| compound | symmetry | case | lab value | theory | remark | result |
|---|---|---|---|---|---|---|
| magnesium zinc oxide (Mg<sub>3</sub>ZnO<sub>4</sub>) | Pm | neutral Zn on the Mg site (ZnMg) (site 2 of 3), 32-atom supercell, referenced to the pure elements | - | PBE+D3(BJ) | doubtful: it includes the strain energy of another functional's geometry | formation energy 2.46 eV |
| WMoSe3Te | P3m1 | neutral Mo-on-W antisite, 24-atom cell | - | PBE+D3(BJ) | - | mean outward shift of the defect site's first shell of neighbours -0.002 Å; largest shift of a host atom 0.007 Å |
| (100)-oriented CrB-type calcium monosilicide surface | - | film 13.5 angstroms in thickness | - | r2SCAN meta-GGA | - | density of states within about 0.2 eV of the Fermi level 0.434 states/eV per atom |
| hafnium germanate | Cmmm | N dopant on an O site (NO) (next to 1 Ge and 2 Hf), 6.25% N-doped | - | DFT (PBE) | - | net spin moment of the cell 1 μB; largest spin moment on one atom 0.488 μB |
| Al<sub>5</sub>P<sub>2</sub>As<sub>3</sub> | Imm2 | - | - | DFT (PBEsol) | doubtful | electron effective mass 0.33 m_e |
| gallium scandium indium nitride (GaSc<sub>2</sub>InN<sub>4</sub>) | P1 | - | - | revPBE | - | calculated band gap 1.83 eV |
| scandium yttrium oxide (ScYO<sub>3</sub>) | R32 | - | - | DFT (PBEsol) | - | formation energy -3.58 eV/atom |
| intermetallic W<sub>3</sub>Au<sub>5</sub> | Im-3m | - | - | PET-OMat-S (machine-learned potential) | - | highest zone-centre vibration of the computed cell 153.7 cm⁻¹ |
| TiSn2S6 | C2/m | sheet, 1 layer | - | DFT-LDA | - | cleavage energy 0.24 J/m2 |
| antimony(III) telluride | Immm | - | - | PBE+D3(BJ) | - | density of states within about 0.2 eV of the Fermi level 0.652 states/eV per atom |
| Mg3Cd | - | (0001) film, about 10 Å thick | - | DFT (PBE) | - | density of states within about 0.2 eV of the Fermi level 0.469 states/eV per atom |
| indium gallium aluminum antimonide (In<sub>2</sub>GaAlSb<sub>4</sub>) | R3m | - | - | DFT (PBE) | doubtful | elastic constant C44 19.02 GPa; Poisson's ratio (Hill average) 0.287; Vickers hardness (empirical estimate) 3.063 GPa; longitudinal speed of sound in a polycrystal 3.660 km/s; transverse speed of sound in a polycrystal 2.000 km/s; elastic Debye temperature 206.4 K |
| Al<sub>2</sub>Ga<sub>4</sub>Se<sub>3</sub>S<sub>3</sub> | - | 2D sheet | - | r2SCAN meta-GGA | doubtful | ionization potential 6.26 eV |
| Ga<sub>2</sub>TeSe | R3m | Cl dopant on a Se site (ClSe), 1 in every 7, with -1.2% equibiaxial strain parallel to (0001) in the ordered crystal's frame | - | DFT-LDA | doubtful: it includes the strain energy of another functional's geometry | substitution energy 0.40 eV |
| In3GaGeTe5 | C2 | P substituting for Te (site 5 of 5), 1 in 15 | - | r2SCAN meta-GGA | - | lattice constant a 7.457 Å; lattice constant b 21.42 Å; lattice constant c 4.278 Å; mean distance from the doped site to its 6 nearest neighbours 2.700 Å; change in volume per atom -2.013 % |
| WS2 | - | V substituting for W in a sheet, 1 in 12 | - | r2SCAN meta-GGA | - | largest spin moment on one atom 0.464 μB |
| GeSiO4 | Cmmm | Bi substituting for Ge, 1 in 4 | - | DFT-LDA | doubtful: it includes the strain energy of another functional's geometry | substitution energy 5.39 eV |
| (100)-oriented dicobalt carbide surface | Pnnm | film 10.8 angstroms in thickness | - | DFT (PBEsol) | - | magnetic moment 0.23 μB/atom |
| Hf<sub>2</sub>SnGeO<sub>8</sub> | Immm | - | - | DFT-LDA | - | electron effective mass 0.33 m_e |
| (010)-oriented Ge<sub>2</sub>N<sub>2</sub>O surface | Cc | film 10.8 angstroms in thickness | - | DFT (PBE) | doubtful: it includes the strain energy of another functional's geometry | surface energy 1.40 J/m2 |
| SnGe<sub>3</sub>Si<sub>2</sub>N<sub>8</sub> | R3m | neutral vacancy on the Ge sublattice (VGe), 28-atom supercell, referenced to the pure elements | - | PET-OMat-S (machine-learned potential) | - | formation energy 6.75 eV |
| barium cadmium antimonide (BaCd<sub>2</sub>Sb<sub>2</sub>) | P-3m1 | (10-11) face, film 3.7 angstroms in thickness | - | DFT (PBEsol) | - | surface energy 0.40 J/m2 |
| niobium nitride (Nb<sub>4</sub>N<sub>5</sub>) | I4/m | - | volume = 11.28 Å³/atom (diffraction) | PET-OMAD-S (machine-learned potential) | - | volume 11.1 Å³/atom |
| (010)-oriented α-HAlO<sub>2</sub> surface | - | film 4.3 angstroms in thickness | - | DFT (PBEsol) | - | distance between the film's outermost nuclei 5.035 Å; shortest distance between two atoms 0.994 Å |